## ZnRhCoFe in F-43m, no. 216
r2SCAN meta-GGA results
calculated energy gap: 0.00 eV

## Ga4TlAsP4 in I-4, no. 82
HSE06 hybrid DFT results
calculated energy gap: 1.82 eV

## NaSbTe2 in C2/c, no. 15
HSE06 hybrid DFT results
calculated energy gap: 0.72 eV
experimental value: NaSbTe2 (alloy, Fm-3m): band gap = 0.47 eV

## cubic Li2S
r2SCAN+rVV10 results
calculated energy gap: 3.80 eV